DFT results

| formula | space group | case | method | remark | volume [Å³ per atom] | measured |
|---|---|---|---|---|---|---|
| In₂CaP₂ | P6₃/mmc, hexagonal | - | GGA-PBEsol | - | 24.2 | volume = 24.39 Å³/atom (90 K, diffraction) |
| Al₂Ga₃InN₆ | P3m1, trigonal | -1.2% biaxial strain in the (0001) plane | GGA-PBE | - | 11.8 | - |
| cubic perovskite TiLaO₃ | - | at 4 GPa | GGA-PBEsol | - | 11.7 | TiLaO3 (Pm-3m) at ambient pressure: volume = 12.05 Å³/atom (diffraction) |
| BiSbSe₂Te | R3m, rhombohedral | - | optB88-vdW | - | 31.4 | - |
| ordered Si₀.₅Ge₀.₅ | Pmna, orthorhombic | - | GGA-PBE | - | 22.1 | - |
| Mn₃CdTe₄ | P3̄m1, trigonal | - | SevenNet-0 (machine-learned potential) | not the ground state | 24.8 | - |
| wurtzite ZnTe | P63mc | - | LDA | - | 27.0 | volume = 27.59 Å³/atom (diffraction) |
| AlGaB₂N₄ | Cm, monoclinic | -1% biaxial strain in the (100) plane | MACE-MPA-0 (machine-learned potential) | - | 8.3 | - |
| Ti₃SrBa₂O₉ | Pm, monoclinic | +0.8% biaxial strain in the (001) plane | rigid-ion Morse (force field) | doubtful | 12.7 | - |
| AlGa₃N₂As₂ | Cmm2, orthorhombic | +2% biaxial strain in the (001) plane | MACE-MPA-0 (machine-learned potential) | doubtful: it relaxed to a cell whose proportions differ from the given one's by over 8% | 16.9 | - |
| ZrTiSiGe | Pm | -1.6% uniaxial strain along [010] | SevenNet-l3i5 (machine-learned potential) | - | 17.1 | - |
| Ga₃ScC₃ | P6̄m2, hexagonal | - | r²SCAN | - | 13.9 | - |